compound; symmetry; case; theory; theoretical E_g [eV]; measured
Mo6PtAl; Pm-3; +2.25% uniaxial strain along [111]; PBEsol; 0.0; -
ordered Hf0.5Ti0.5SSe; -; two-dimensional crystal; SCAN; 0.4; -
ordered In0.5Al0.5Sb; P-4m2; -1% uniaxial strain along [100]; GW (G0W0 from LDA); 0.9; -
wurtzite GaN; P63mc; -; HSE06; 3.0; band gap 3.51 eV (wurtzite, 2 K)
Al2CS; R3m; -; GW (G0W0 from PBEsol); 1.8; -
InAgCs2Br3Cl3; Fmm2; -; HSE06; 1.6; -
BaAgAs; P63/mmc; +3% biaxial strain in the (10-10) plane, other dimensions held; vdW-DF-C09; 0.0; -
ordered LiIn0.75Ga0.25Se2; R3m; -; PBE0@PBE; 1.6; -